According to HISS+SOC, SnHg4SeTe4 (space group Imm2) has a m<sub>e</sub>* of 0.30 mₑ.
At the SevenNet-l3i5 (machine-learned potential) level, Pt<sub>2</sub>AgCu<sub>3</sub>Al<sub>2</sub> (space group R3m) shows an elastic constant C<sub>11</sub> of 207.4 GPa, an elastic constant C<sub>12</sub> of 131.6 GPa, an elastic constant C<sub>13</sub> of 99.24 GPa, an elastic constant C<sub>33</sub> of 272.5 GPa and an elastic constant C<sub>44</sub> of 9.85 GPa.
At the optB88-vdW level, Ga<sub>6</sub>AsBi<sub>5</sub> (space group R3) shows an electronic DOS in a window of about ±0.4 eV centered on the Fermi energy of 0.094 states/eV per atom.
According to GW (G0W0@HSE06), NaScTe2 (space group R-3m) has a calculated E<sub>gap</sub> of 1.91 eV. As measured, NaScTe2 (R-3m) has a band gap of 1.2 eV (powder, optical absorption).
According to DFT (PBEsol), Rb2KHg3Bi2 (space group R-3m) (on the lattice of Rb2KAu3Bi2) has an electronic DOS in a window of about ±0.2 eV centered on the Fermi energy of 0.750 states/eV per atom.
At the PET-OMat-S (machine-learned potential) level, PdAu<sub>2</sub>Zn<sub>2</sub> (space group R-3m) shows a heat of formation of -0.32 eV per atom.
At the DFT-LDA level, GeSi<sub>5</sub>C<sub>5</sub>Sn (space group Pmm2) shows an electronic DOS in a window of about ±0.4 eV centered on the Fermi energy of 0.129 states/eV per atom.
At the r2SCAN meta-GGA level, NbPt3 (space group I4/mmm) shows an electronic DOS in a window of about ±0.2 eV centered on the Fermi energy of 0.483 states/eV per atom and a mean Fermi velocity ⟨v<sub>F</sub>⟩ of 4.881 10⁵ m/s.